When Ti2RuIr2GeSi (space group Cc) is calculated with DFT-r2SCAN, the theoretical band-gap energy is 0.57 eV. When Rh2ZnTe (space group I4/mmm) is calculated with DFT-r2SCAN, the cell volume per atom is 19.2 Å³ per atom. We ran r²SCAN+U on Ni13FeO14 (space group P-1) and found that its net magnetization is 0.00 Bohr magnetons per atom. When Al8OsW11O48 (space group P1) is calculated with r²SCAN0, the net magnetization is 0.00 Bohr magnetons per atom. We ran DFT-r2SCAN on Hf3Sn2C2 (space group P-3m1) and found that its cell volume per atom is 17.3 Å³ per atom. We ran r²SCAN+U on Cr3VO6(0001) surface (space group R-3) and found that its surface energy γ is 1.70 J/m^2. When SrSmInS4 (space group Pnma) is calculated with r²SCAN+rVV10, the crystallographic density Dx is 4.89 g cm⁻³. When SrHPO4 (space group P-1) is calculated with DFT-HSE06, the cell volume per atom is 12.1 Å³ per atom. We ran DFT-r2SCAN on Mo2AlB2(001) surface (space group I-4m2) and found that its workfunction is 3.35 eV. We ran r²SCAN+rVV10 on Cd4Te2SeS (space group Pc) and found that its net magnetization is 0.00 Bohr magnetons per atom. When BiMg2ScO6 (space group R3) is calculated with DFT-HSE06, the cell volume per atom is 11.6 Å³ per atom. We ran DFT-r2SCAN on Zr20SnSb12N3 (space group P-31m) and found that its cell volume per atom is 20.7 Å³ per atom. We ran DFT-HSE06 on MgNiIr5CdB2 (space group Cmmm) (remark: the magnetic order is undecided) and found that its maximum on-site magnetic moment is 1.21 μ_B, its magnetization is 0.00 T and its lowest energy among non-FM spin configurations, referenced to FM is -73 meV per magnetic atom. We ran G0W0 with spin-orbit coupling on Bi2MoO6 (space group Pca21) and found that its theoretical band-gap energy is 3.62 eV. Experimentally, Bi2MoO6 (Pca21) has a band gap of 2.64 eV (orthorhombic gamma (Aurivillius), powder, UV-visible diffuse reflectance). We ran DFT-r2SCAN on a dilute Dy solute in DyHf15C16 (space group Im-3m) and found that its dopant heat of solution ΔH_sol is -0.10 eV, its dissolution energy per dopant atom at saturation is 0.87 eV, its volume change per dopant atom is 5.9 Å^3 and its dopant–vacancy binding energy is 0.42 eV. We ran DFT-r2SCAN on Zr2Si3Te(010) surface (space group Cmcm) and found that its surface energy γ is 0.07 J/m^2. We ran r²SCAN+rVV10 on MgIn3Te4 (space group Pm-3m) and found that its cell volume per atom is 28.9 Å³ per atom. We ran DFT-r2SCAN on Ca9CdO10 (space group C2/m) and found that its net magnetization is 0.00 Bohr magnetons per atom. When Mg11Ga18S36 (space group P1) is calculated with derived from HSE06, and from the study of self-trapping (r²SCAN, with the carrier's self-interaction removed), with any spin-orbit correction, the theoretical band gap (including any spin-orbit correction) minus the self-trapped hole level depth is 1.48 eV. We ran r²SCAN+rVV10 on CsRbAg2PdTe3 (space group Pbcm) and found that its crystallographic density Dx is 5.82 g cm⁻³, its energy above the convex hull of competing phases is 83 meV per atom, its cohesive energy is 3.09 eV/atom and its N(EF) is 0.25 per eV per atom. When the (111) surface of NiB (space group Cmcm) (slab: large) is calculated with RPBE, the E_ads of OH (RPBE) is -0.68 eV. When CaLa2SnO6 (space group R-3) is calculated with DFT-r2SCAN, the G is 56 GPa and the E is 143 GPa. We ran DFT-r2SCAN on ZrNi4Cd(210) surface (space group F-43m) (non-spin-polarized) and found that its surface energy γ is 2.22 J/m^2. When H_i in ZnAl2GeAs4 (space group I-4) is calculated with r²SCAN+rVV10, the binding energy Eb of one inserted H atom is -1.56 eV, the partial atomic volume of a single added H atom is 12.3 Å^3 and the net cell magnetic moment change ΔM for one added H atom is 0.00 μ_B.